When SiO2 (space group Pna21) (-1.5% uniaxial strain along [001]) is calculated with DFT (PBE), the longest center-to-vertex distance in the Si coordination polyhedron is 1.627 angstrom and the average strain perpendicular to the loading direction is 0.055 %.
We ran PET-OMAD-S (machine-learned potential) on tetragonal ordered Sn0.5Ge0.5Te (space group P4/mmm, tetragonal) and found that its c44 is 12.22 GPa, its Voigt-Reuss-Hill Poisson ratio ν_VRH is 0.274, its polycrystalline P-wave velocity is 3.541 km/s, its polycrystalline shear wave velocity is 1.976 km/s and its Debye temperature (elastic) is 214.8 K.
We ran TPSS on tetragonal V2SiN (space group P4/mmm, tetragonal) (remark: not the ground state) and found that its average DOS within approximately ±0.2 eV of the Fermi level is 0.955 states/eV per atom, its Fermi velocity averaged over the Fermi surface is 3.147 10⁵ m/s, its spin polarization near the Fermi level is 17.27 % and its maximum local spin moment is 0.830 μB.
We ran rSCAN on HfTiO4 (space group Cm) (remark: doubtful: it includes the strain energy of another functional's geometry) and found that its formation enthalpy is -3.58 eV per atom. Measurements on HfTiO4 (orthorhombic alpha-PbO2 type, disordered, Pbcn) find a formation enthalpy of -2034 kJ/mol (powder, 298 K, oxide-melt solution calorimetry with tabulated oxide enthalpies).